First-principles data

Crystal; Symmetry; System; Theory; Remark; Result; experiment
Na2ThAs2; P-3m1; -; HSE; -; theoretical min. direct gap 2.091 eV; -
K2CdGeTe4; No. 82; -; DD-RSH-CAM; -; theoretical min. direct gap 2.353 eV; -
zirconium ruthenium silicide (ZrRu2Si); No. 225; uniaxial [001] strain of -1%; GW (G0W0 from r2SCAN); -; theoretical min. direct gap 0.838 eV; -
Ca2In2S5; P-3m1; +1.6% biaxial strain in the (0001) plane, other dimensions held; vdW-DF2; -; theoretical min. direct gap 0.224 eV; -
vanadium fluoride (VF5); No. 85; pressure: 3 GPa; r²SCAN; -; theoretical min. direct gap 3.834 eV; -
Cs2SbOCl5; No. 107; -; HSE; -; theoretical min. direct gap 2.893 eV; -
strontium zirconium lead oxide (Sr2ZrPbO6); No. 6; -; r2SCANh; -; theoretical min. direct gap 3.234 eV; -
B3AlP2Sb2; No. 156; -; HSE; -; "theoretical min. direct gap 0.975 eV; hole conductivity effective mass (directional harmonic mean) 0.305 m_0; isotropic shear modulus μ (Hill approximation) 85.45 GPa; E_VRH 204.1 GPa; stiffness matrix element C11 233.0 GPa; stiffness matrix element C12 52.54 GPa"; -
B-Ta2O5; C2/c; at 3 GPa; HSE; -; theoretical min. direct gap 5.031 eV; Ta2O5 (Amm2) at ambient pressure: band gap = 4.0 eV (powder, diffuse reflectance)
ordered Mg0.4Cd0.6S; No. 119; -; HSE12; -; theoretical min. direct gap 3.250 eV; -
Ga2Al3P5; I-4m2; -; HISS; -; theoretical min. direct gap 2.618 eV; -
sodium sulfide (NaS); No. 160; fixed NaSe cell; M06-2X; -; theoretical min. direct gap 4.295 eV; -
MgCd3Zn3Te7; R3m; -; HSE; -; theoretical min. direct gap 1.760 eV; -
Cs3VO2S2; No. 44; -; HSE; -; theoretical min. direct gap 3.443 eV; -
potassium copper chloride (KCuCl2); No. 122; -; rev-vdW-DF2; doubtful: it relaxed to a cell whose proportions differ from the given one's by over 8%; theoretical min. direct gap 1.327 eV; -
FeSi-type RuSi; P213; +0.5% uniaxial strain along [110]; LDA (VWN); -; theoretical min. direct gap 0.335 eV; unstrained RuSi (P213): band gap = 0.26 eV (electrical transport)